First-principles data

Calculations on tetragonal CuAl3P2Se2 (P-4m2) with MS2 (remark: doubtful: it includes the strain energy of another functional's geometry) yield an E_form of -0.70 eV per atom.

Calculations on tetragonal W2Pt4CuNi (P4/nmm) with MACE-MPA-0 (machine-learned potential) yield a Voigt–Reuss–Hill shear modulus of 104.9 GPa, an aggregate Young's modulus Y (VRH) of 280.6 GPa, a C11 of 379.4 GPa, a C12 of 245.0 GPa, a C13 of 227.2 GPa and a C33 of 436.0 GPa.

In the lab, GaAl2N3 (alloy, P63mc) shows a band gap of 4.87 eV (film, optical transmittance and reflectance). With vdW-DF, we obtain for orthorhombic GaAl2N3 (Amm2) a computed min. direct gap of 2.564 eV.

Calculations on beta-dialuminium titanium pentaoxide (+2% strain along the [001] axis, no transverse cell relaxation) with vdW-DF2 yield an average electron effective mass of 2.38 m_0.